Calculated properties

## NiPdCo (space group P3m1, No. 156)
PBEsol results
magnetic moment: 0.91 Bohr magnetons per atom

## fcc Pd, (111) face, 6.7 Å film
r2SCAN results
work function φ: 5.23 eV
measured: work function 5.55 eV ((111) face)

## InSc₂YN₄ (space group I4̄m2, No. 119), neutral antisite scandium on the indium sublattice (Sc_In), 32-atom cell
PBEsol results
average outward displacement of the defect's nearest neighbors: -0.069 Å
maximum change in position of a host atom: 0.073 Å

## InBP2 (space group R3m), neutral In vacancy, 28-atom cell, from the pure elements
PBE results
remark: doubtful: it includes the strain energy of another functional's geometry
formation enthalpy: -0.89 eV

## Zr₃HfN₄ (space group P3̄m1, No. 164)
PET-OMAD-S (machine-learned potential) results
ΔH_f: -1.93 eV per atom

## Ta₂Ti₂C₃ (space group R3m, No. 160)
PBEsol results
a: 3.085 Å
lattice constant c: 30.05 Å

## AlCo (space group R3̄m, No. 166), (101̄0) face, 4.6 Å film
PBEsol results
magnetic moment: 0.41 Bohr magnetons per atom

## Sc₂GaInO₆ (space group Cm, No. 8)
revPBE results
ΔH_f: -2.46 eV per atom

## rutile-type SiO₂, (100) face, 12.7 Å film
LDA results
ionisation energy: 9.02 eV
measured: SiO2 (amorphous): ionisation energy 9.4 eV

## Al₂La₂I (space group P6₃/mmc, No. 194), neutral missing lanthanum atom (V_La), 30-atom cell
PW91 results
DOS near E_F (about ±0.4 eV): 0.568 states/eV per atom

## InTlS₂-II (space group R3̄m, No. 166), (112̄0) face, 5.8 Å film
HSE06 results
E_vac − E_CBM: 3.60 eV

## Ge₂BiSbSe₅ (space group Cm, No. 8)
SevenNet-0 (machine-learned potential) results
ω_max(Γ) of the simulation cell: 174.5 1/cm

## AlMoB MAB phase (space group Cmcm, No. 63), (001) face, 9.3 Å film
WC results
work function φ: 4.17 eV

## HfNbSe4, Br substituting for Se (next to 1 Hf and 2 Nb) in a sheet, 12.5% Br
WC results
remark: doubtful: the cells may differ in a second way, such as a distortion that only some of them made, so their differences needn't come from the stated change
DOS near E_F (about ±0.4 eV): 0.403 states/eV per atom

## NiFeB₂ (space group Pmn2₁, No. 31), (010) face, 10.2 Å film
r2SCAN results
DOS near E_F (about ±0.2 eV): 0.606 states/eV per atom

## TiSi (space group Cmmm, No. 65)
PBEsol results
ΔH_f: -0.62 eV per atom
measured: TiSi (Pnma): formation enthalpy -39.2 kcal/mol, or -0.85 eV/atom (298 K)

## AlGa (space group P4/mmm)
rVV10 results
remark: doubtful: it includes the strain energy of another functional's geometry
mixing energy relative to Al and Ga in the Fm3̄m structure: 61.58 meV/atom

## Ni₂GeSi (space group P2₁, No. 4), (100) face, 13.7 Å film
PBEsol results
work function φ: 4.65 eV

## ZnAg₃ (space group Pm3̄m, No. 221), (111) face, 11.5 Å film
PBEsol results
mean distance to the closest neighbouring atom: 2.817 Å
slab thickness between the outermost nuclei: 9.236 Å
minimum nearest-neighbour distance: 2.806 Å

## orthorhombic MoO₃, 2D sheet, 2 layers
PBE results
E_vac − E_CBM: 6.74 eV
measured: MoO3 (Pnma): electron affinity 6.4 eV

## EuS (space group Fm3̄m, No. 225)
SevenNet-0 (machine-learned potential) results
mean atomic volume: 25.4 A^3/atom
measured: volume 26.58 Å³/atom (diffraction)

## SnRh₂ (space group Pnma, No. 62), (100) face, 11.0 Å film
PBEsol results
mean distance to the closest neighbouring atom: 2.610 Å
slab thickness between the outermost nuclei: 10.01 Å
minimum nearest-neighbour distance: 2.553 Å

## NaKGeF₆ (space group F4̄3m, No. 216), (110) face, 8.8 Å film
revPBE+D3(BJ) results
remark: doubtful: it includes the strain energy of another functional's geometry
E_surf: 0.45 J/m²

## naquite (FeSi), (001) face, 6.7 Å film
r2SCAN results
remark: doubtful
work function φ: 4.62 eV